Simulation summary

compound & symmetry & case & method & remark & computed lowest direct bandgap [eV] & measured \\
\hline
Hf$_2$ZrTiO$_8$ & C222 & under biaxial strain of +3.6% in the (001) plane & PBEsol & - & 3.044 & - \\
Hg7SSe6 & Imm2 & - & PBE0 & - & 0.234 & - \\
Ga$_2$PSb & P$\bar{4}$m2 & P$\bar{4}$m2 ordering, 33% unlike pairs & HSE06@PBE & - & 0.945 & - \\
PbHgSe$_2$ & R3m & keeping the PbHgTe$_2$ lattice & r²SCAN+D3(BJ) & - & 0.606 & - \\
BaSrZr$_2$O$_6$ & Amm2 & - & GW (G0W0@PBE) & - & 5.048 & - \\
CsSnBrI2 perovskite & P4/mmm & +1.5% biaxial strain in the (001) plane & r2SCAN & - & 0.564 & CsSnBrI2 (alloy, Pm-3m): band gap = 1.37 eV (film, optical absorption onset) \\
Sc$_3$AlN$_4$ & Cmmm & under biaxial strain of +1.6% in the (001) plane & r2SCAN & - & 0.658 & - \\
cubic Ba$_2$BiTaO$_6$ & Fm$\bar{3}$m & - & r2SCAN & - & 3.011 & Ba2BiTaO6 (R-3): band gap = 3.2 eV (film, 40 nm, optical absorption) \\
TaO$_2$F & P4$_2$/mmc & - & PBE & - & 2.538 & TaO2F (perovskite-type with empty A site, Pm-3m): band gap = 4.1 eV (powder, diffuse reflectance) \\
ZrGe$_3$O$_8$ & Cmmm & - & B3LYP & - & 4.011 & - \\
InP$_3$O$_9$ & Cc & +1.6% equibiaxial strain in (001), other strain components zero & PBE0@PBE & - & 6.887 & - \\
In2GaP2As & Imm2 & +1.5% biaxial strain in the (001) plane & PBE+D3 & - & 0.173 & - \\
ZnSiN$_2$ & R3m & - & PBE+D3(BJ) & - & 0.695 & - \\
trigonal Te & P3121 & +2% biaxial strain in the (0001) plane, other dimensions held & PBE & - & 0.286 & unstrained Te (hexagonal, P3121): band gap = 0.34 eV \\
GeSi$_2$N$_4$ & Cc & - & HSE06@PBE & - & 4.834 & - \\
WMo$_3$S$_6$Se$_2$ & Pm & uniaxially strained by -0.5% along [010] & GW (G0W0@PBE) & - & 1.867 & - \\
CdZnTe$_2$ & P3m1 & under biaxial strain of +0.8% in the (0001) plane & PBE & - & 0.612 & - \\
GeBiSb$_3$Te$_7$ & P3m1 & under biaxial strain of +1.5% in the (0001) plane & PBE0@PBE & doubtful: the step to a band edge, which was taken from another method's bands, may not hold here & 0.988 & - \\
Ga$_2$ScAlO$_6$ & P1 & under biaxial strain of +1.5% in the (100) plane & r2SCAN & - & 3.879 & - \\
SrBaF$_4$ & P4/mmm & - & GW (G0W0@PBE) & - & 9.855 & - \\
K4SbTaO6 & P3 & -1.5% uniaxial strain along [0001] & r2SCAN & - & 3.699 & - \\
ZnN$_4$H$_8$Br$_2$ & C2/m & +2% equibiaxial strain in (001), other strain components zero & PBEsol & - & 4.295 & - \\
InAl$_2$NP$_2$ & I$\bar{4}$m2 & keeping the InAl$_2$NAs$_2$ lattice & LDA & - & 0.270 & - \\
KBiHf$_2$O$_6$ & Amm2 & P = 5 GPa & HSEsol & - & 5.275 & - \\